Computed values

| Compound | Symmetry | System | Functional | Remark | Result | expt. |
|---|---|---|---|---|---|---|
| ordered Hg₀.₅Zn₀.₅Br₂ | - | two-dimensional (2D) nanosheet | LAK | - | electron affinity 4.57 eV | - |
| Ba₂TiRuO₆ | #123 | - | PBEsol | doubtful | spin polarisation near the Fermi level 16.48 %; largest spin moment on one atom 0.376 μB | - |
| CdSnO₂ | #11 | - | HSE06@PBE | - | calculated smallest direct gap 1.582 eV | - |
| diamond-cubic Ge | Fd-3m | - | GFN1-xTB (tight binding) | - | shear modulus (Hill average) 33.02 GPa; Young's modulus (Hill average) 85.50 GPa; elastic constant C11 104.2 GPa; elastic constant C12 51.92 GPa; elastic constant C44 38.59 GPa; Poisson's ratio (Hill average) 0.295 | shear modulus = 52 GPa (300 K), Young's modulus = 128 GPa, C11 = 129 GPa (cubic, single crystal, 298 K), C12 = 48.3 GPa (single crystal, 300 K), C44 = 67.1 GPa (at room temperature, by ultrasonic waves, on a single crystal), Poisson's ratio = 0.28 |
| CdSnBr₆ | #146 | - | PET-OMAD-S+D3(BJ) (machine-learned potential) | - | shear modulus (Hill average) 9.17 GPa; Young's modulus (Hill average) 23.36 GPa; elastic constant C11 35.09 GPa; elastic constant C12 14.07 GPa; elastic constant C13 7.98 GPa; elastic constant C33 26.95 GPa | - |
| PbCdSe₂ | #166 | - | PBE | - | calculated smallest direct gap 0.747 eV | - |
| Mg₃Sn₂O₅ | #71 | - | MACE-MPA-0 (machine-learned potential) | - | lowest optical phonon at the zone centre (negative if imaginary) -26.74 cm⁻¹ | - |
| ordered Mg₀.₂₅Zn₀.₇₅O | #156 | under biaxial strain of -1.2% in the (112̄0) plane | PET-OMat-S (machine-learned potential) | without LO-TO splitting | highest zone-center phonon frequency 579 cm⁻¹ | - |
| Li4YTaO6 | C2 | - | PBEsol | - | bulk modulus 106 GPa | - |
| PbGe3Se3Te | P4/mmm | - | PBE | doubtful: it includes the strain energy of another functional's geometry | formation energy -0.15 eV per atom | - |
| Cr2SbO5 | I41/amd | - | PBE+U | - | net magnetic moment 0.85 μB per atom | - |
| ScYGaN₃ | #8 | - | PBEsol | - | hole mass (harmonic mean over directions) 0.475 m_e | - |